[GFN1-xTB (tight binding)] GeSi2N4 (Pm), +1.5% uniaxial strain along [100], other dimensions held: calculated band gap = 3.76 eV
[rev-vdW-DF2] ordered Sn0.5Si0.5SeF (Pmn2_1, No. 31): calculated band gap = 1.17 eV
[PW91] ZrO2 (P42/nmc), +3% biaxial strain in the (001) plane: calculated band gap = 3.46 eV [experiment: unstrained ZrO2 (tetragonal, P42/nmc): band gap = 5.8 eV]
[HSE06@PBE] BaZn2F6 (P-3m1): calculated band gap = 6.06 eV
[GW (G0W0@LDA)] ordered Si0.5Ge0.5 (P-6m2, No. 187): calculated band gap = 0.70 eV [experiment: Si0.5Ge0.5 (alloy, amorphous): optical gap = 1.45 eV (film, hydrogenated a-Si,Ge:H, about 50 at.% Ge, glow discharge, Tauc plot)]
[HSEsol] LaScO3 (P3m1, No. 156), on the lattice of LaLuO3: calculated band gap = 4.17 eV [experiment: unstrained LaScO3 (Pnma): band gap = 6.0 eV (onset of optical conductivity)]
[r2SCAN] Na2Zn2O3 (P21/c), -2.4% biaxial strain in the (100) plane: calculated band gap = 1.64 eV
[LDA] SiSe2 (Ibam, No. 72): calculated band gap = 1.30 eV [experiment: SiSe2 (phase not stated): band gap = 2.4 eV]
[WC] Zr2Cr2WRe (C2/m), on the lattice of Zr2V2WRe: calculated band gap = 0.00 eV
[r2SCAN] TiMo3N4 (P2/m, No. 10), +1.6% biaxial strain in the (001) plane: calculated band gap = 0.00 eV
[AM05+U] TaCuBr2F (Pmmm, No. 47) (remark: doubtful: the cells may be in different spin or electronic states, so their differences needn't come from the stated change): calculated band gap = 0.00 eV
[HSE06@PBE] chalcopyrite AgGaTe2: calculated band gap = 1.08 eV [experiment: band gap = 1.36 eV]
[HSE06] ordered Ge0.125Si0.875 (Cm, No. 8), at 1 GPa: calculated band gap = 1.14 eV
[HSE06@PBE] ordered Si0.25Ge0.75O2 (Immm, No. 71), at 6 GPa: calculated band gap = 4.51 eV
[HSE06@PBE] ordered Sn0.5GeSi1.5N4 (Pm, No. 6), -2.4% biaxial strain in the (001) plane: calculated band gap = 3.91 eV
[optB88-vdW] AlBN2 (Amm2, No. 38): calculated band gap = 3.29 eV
[PBE] ordered Ba0.5Sr0.5FCl (Imma, No. 74): calculated band gap = 5.69 eV
[r2SCAN] ordered BaS0.5Te0.5 (R-3m, No. 166): calculated band gap = 1.96 eV
[PBE] HfSiO4 (I4_1md, No. 109): calculated band gap = 3.40 eV [experiment: HfSiO4 (amorphous): band gap = 6.0 eV]
[PBEsol] Ba2Zr2V3O12 (R-3): calculated band gap = 0.00 eV
[r2SCAN] WSnS4 (P3m1, No. 156): calculated band gap = 0.00 eV
[HSE06@PBE] Ba4Hf3ZrS12 (P-1), -3% uniaxial strain along [001]: calculated band gap = 2.15 eV
[HSE06] CdTiCl6, 2D form, +0.8% biaxial strain in its plane: calculated band gap = 3.37 eV
[PBE] Al3PAsSb (P3m1, No. 156), +1% uniaxial strain along [11-20]: calculated band gap = 0.51 eV
[HSE06] ordered Mg0.5Zn0.5O (R3m, No. 160): calculated band gap = 3.27 eV [experiment: Mg0.5Zn0.5O (alloy): band gap = 4.5 eV (film)]
[WC] InGaZnO4 (R3m, No. 160), +1.6% biaxial strain in the (0001) plane: calculated band gap = 1.01 eV [experiment: unstrained InGaZnO4 (R-3m): band gap = 3.5 eV (single crystal)]
[PBE] PbSiGe2 (P3m1, No. 156), -1.5% uniaxial strain along [0001]: calculated band gap = 0.00 eV
[HSEsol] AgSb2AlS5 (P3m1): calculated band gap = 0.00 eV
[r2SCAN] ZrCl (F-43m, No. 216): calculated band gap = 0.00 eV
[PBE] HfSnP2Br2 (Pm, No. 6): calculated band gap = 0.00 eV
[r²SCANh] ordered ZnSe0.5Te0.5 (P3m1, No. 156): calculated band gap = 1.52 eV [experiment: ZnSe0.5Te0.5 (alloy, F-43m): band gap = 2.3 eV]
[HSE06@PBE] YInSi2O7 (C2, No. 5), -3% uniaxial strain along [001]: calculated band gap = 5.22 eV